Experiment gives OsAl (Pm-3m) a formation enthalpy of -77 kJ/mol (powder, direct synthesis calorimetry). According to r²SCAN, B2 OsAl has a formation energy of -0.4 eV per atom. At the r²SCAN level, full-Heusler MgPd$_2$Sb shows a formation energy of -0.6 eV per atom. According to HSE, M'-TmTaO$_4$ has a formation energy of -3.4 eV per atom. According to r²SCAN, Cm$_3$O [P6$_3$22] has a formation energy of -1.4 eV per atom. At the r²SCAN+rVV10 level, BaAgTeF [P4/mmm] shows a formation energy of -2.2 eV per atom. When Ga2O3 (C2/m) is measured, the formation enthalpy is -1083.5 kJ/mol (298 K). At the r²SCAN level, beta-Ga2O3 [C2/m] shows a formation energy of -2.1 eV per atom. According to r²SCAN+rVV10, SrSc$_3$Mg$_2$ [P-6m2] has a formation energy of 0.2 eV per atom. According to r²SCAN+rVV10, CsPt2Al2 [R-3m] has a formation energy of -0.5 eV per atom. Experiment gives LuRhO3 (Pnma) a formation enthalpy of -1180 kJ/mol, or -2.45 eV per atom (at 298 K, by a solid-electrolyte electrochemical cell). According to r²SCAN, LuRhO3 [Pca21] has a formation energy of -2.3 eV per atom. According to r²SCAN+rVV10, IrHgIn2 [P42/mnm] has a formation energy of -0.2 eV per atom. At the r²SCAN level, Gd$_{16}$MnSi$_7$O$_{40}$ [P1] shows a formation energy of -3.5 eV per atom. At the r²SCAN+D4 level, TiAsTe4 [Cmc21] shows a formation energy of -0.3 eV per atom. According to r²SCAN, Ba$_4$GeO$_3$ [Cmcm] has a formation energy of -2.2 eV per atom. According to r²SCAN+rVV10, CsLiZnGeP$_4$ [I-4] has a formation energy of -0.4 eV per atom. According to r²SCAN, Ga$_2$WN$_4$ [Fd-3m] has a formation energy of -0.3 eV per atom. At the r²SCAN level, h-YInO$_3$ shows a formation energy of -2.9 eV per atom. At the GGA-PBEsol level, Pr$_2$Ru$_3$Ge$_5$ [P4/mnc] shows a formation energy of -0.7 eV per atom. At the HSE level, MgZnSnIrSbO$_8$ [P2$_1$] shows a formation energy of -1.5 eV per atom. According to r²SCANh, PbGe$_{15}$O$_{32}$ [C2] has a formation energy of -1.7 eV per atom. At the r²SCAN+rVV10 level, Sr$_3$O$_2$Te [Immm] shows a formation energy of -2.7 eV per atom. According to r²SCAN, VCo3Si4 [R3] has a formation energy of -0.4 eV per atom. According to r²SCAN+rVV10, 1T-HfSe$_2$ has a formation energy of -1.5 eV per atom. According to r²SCAN, WNiP$_2$ [Pmn2$_1$] has a formation energy of -0.4 eV per atom. At the r²SCAN+rVV10 level, Mg$_{10}$Cd$_4$SnTe$_{16}$ [Pma2] shows a formation energy of -0.8 eV per atom.